[HSE06] RbK2I3 (P-3m1): formation energy = -1.70 eV per atom
[r2SCAN] titanium molybdenum silicide Ti₂Mo₃Si₄ (P2₁/c, no. 14), point defect Al_Si (next to 4 Mo, 1 Si and 4 Ti), 1 in 16: lattice constant a = 6.582 Å, lattice constant b = 6.634 Å, lattice constant c = 6.434 Å, mean distance from the doped site to its 9 nearest neighbours = 2.666 Å, change in volume per atom = 0.515 %
[HSE06] kesterite Cu₂ZnSnSe₄ (I4̄, no. 82), point defect Cd_Cu (site 1 of 2), 1 in 8: calculated gap between filled and empty levels = 0.000 eV
[PBEsol] Y₂Cu₃AlGa intermetallic (Cm, no. 8): formation energy = -0.39 eV per atom
[r2SCAN] calcium yttrium telluride CaY₂Te₃ (P3̄m1, no. 164), (112̄0) surface, 6.5 Å film: work function = 2.80 eV
[HSE06+D3] Sb₆S₃Se₂Te₄ (Cm, no. 8), 2D form, 2 layers (remark: doubtful): ionization potential = 5.09 eV
[r2SCAN] LaAu₇Zn₅ intermetallic (C2, no. 5), point defect V_Au⁰ (next to 9 Au, 1 La and 4 Zn), 26-atom cell: mean outward shift of the defect site's first shell of neighbours = -0.029 Å, largest shift of a host atom = 0.141 Å
[r2SCAN+rVV10] Ga₂GeO₅ (Pnnm, no. 58), point defect S_O (site 2 of 4), 1 in 20: substitution energy = 3.25 eV
[LDA] PbMn2Br6 (C2/m), sheet, 2 layers: ionization potential = 6.20 eV
[HSE06] rubidium strontium tin selenide Rb₂SrSn₂Se₄ (C2/m, no. 12): formation energy = -1.15 eV per atom
[r2SCAN] lanthanum copper oxide La₂Cu₂O₅ (Pbam, no. 55), point defect Nb_La, 1 in 8: density of states within about 0.4 eV of the Fermi level = 0.215 states/eV per atom
[LDA] lithium platinum hydride Li₂PtH₆ (Fm3̄m, no. 225), point defect In_Pt, 1 in 8 (remark: doubtful: it includes the strain energy of another functional's geometry): substitution energy = 5.81 eV
[PBEsol] Zn₂SiO₄ (I4̄2d, no. 122), point defect Ni_Zn, 1 in 8: net spin moment of the cell = 2 μB, largest spin moment on one atom = 1.530 μB
[PBEsol] Ni2Se3 (R-3c), (0001) surface, 5.2 Å film: work function = 5.41 eV
[EV93] yttrium indium selenide YInSe₂ (R3m, no. 160): hole mass (harmonic mean over directions) = 0.269 m_e
[r2SCAN] Mg₆GaAl intermetallic (P4/mmm, no. 123), point defect Pb_Al, 1 in 4: density of states within about 0.4 eV of the Fermi level = 0.379 states/eV per atom
[optB88-vdW] FePt₂Ni₂ intermetallic (R3m, no. 160), (112̄0) surface, 8.0 Å film: net magnetic moment = 1.02 μB per atom
[r2SCAN] Ag₃Cu₂ intermetallic (R3̄m, no. 166): density of states within about 0.4 eV of the Fermi level = 0.273 states/eV per atom
[PBEsol] UAu2Al2 (Cmme), (110) surface, 4.3 Å film (remark: not the ground state): calculated band gap = 0.00 eV
[HSE06] Ti₃VGeSi₇ (P2, no. 3), point defect v_Si⁰ (site 6 of 7), 36-atom cell: density of states within about 0.4 eV of the Fermi level = 0.306 states/eV per atom
[LDA] CoAu3Al6 (P3m1), (11-20) surface, 8.5 Å film: work function = 4.81 eV
[HSE06] gadolinium iron boride GdFe₂B₂ (I4/mmm, no. 139), (101) surface, 13.4 Å film: density of states within about 0.2 eV of the Fermi level = 0.279 states/eV per atom, spin polarisation near the Fermi level = 26.09 %, largest spin moment on one atom = 7.051 μB
[HSE12s] mercury zinc telluride HgZnTe₂ (I4̄2d, no. 122), (110) surface, 8.9 Å film: electron affinity = 3.67 eV
[PBEsol] Ga2SnBi2 (I4/mmm): bulk modulus = 54 GPa
[PBEsol] fct CoPt: density of states within about 0.4 eV of the Fermi level = 1.190 states/eV per atom, spin polarisation near the Fermi level = -52.64 %, largest spin moment on one atom = 1.819 μB, orbital moment of the most magnetic element = 0.088 μB [expt.: ordered moment = 1.7 μB (for Co, on a powder)]
[PET-OMat-S (machine-learned potential)] Ti₄MnCu intermetallic (P4/mmm, no. 123), point defect Zr_Ti (13-fold site), 1 in 16: substitution energy = 0.51 eV
[PBEsol] Ag₂SiSeTe₂ (Cmc2₁, no. 36): bulk modulus = 51 GPa
[r2SCAN] Ni₃Sn₂ intermetallic (C2/m, no. 12), point defect Al_Sn (6-fold site), 1 in 12: density of states within about 0.4 eV of the Fermi level = 0.525 states/eV per atom
[MS1] indium tin bromide InSnBr₃ (R3c, no. 161): calculated widest gap near the Fermi level = 1.674 eV, calculated gap between filled and empty levels = 1.674 eV
[PBEsol+DMFT] RhPtPd4 (C2/m), (001) surface, 4.2 Å film: largest lasting moment of a d shell in the paramagnet = 0.602 μB, largest instantaneous moment of a d shell = 1.362 μB, mass enhancement of the quasiparticles = 1.358
[PBEsol] Ba₂Ag₄Ga₃Al intermetallic (C222, no. 21), point defect In_Ag (site 1 of 3), 1 in 12: lattice constant a = 6.390 Å, lattice constant b = 6.533 Å, lattice constant c = 10.89 Å, mean distance from the doped site to its 4 nearest neighbours = 2.753 Å, change in volume per atom = 0.721 %
[PBEsol] Na₂In₂GeSe₆ (Cc, no. 9), point defect Sb_Ge, 1 in 4: calculated widest gap near the Fermi level = 0.648 eV, calculated gap between filled and empty levels = 0.000 eV [expt.: undoped Na2In2GeSe6 (monoclinic, Cc): band gap = 2.47 eV]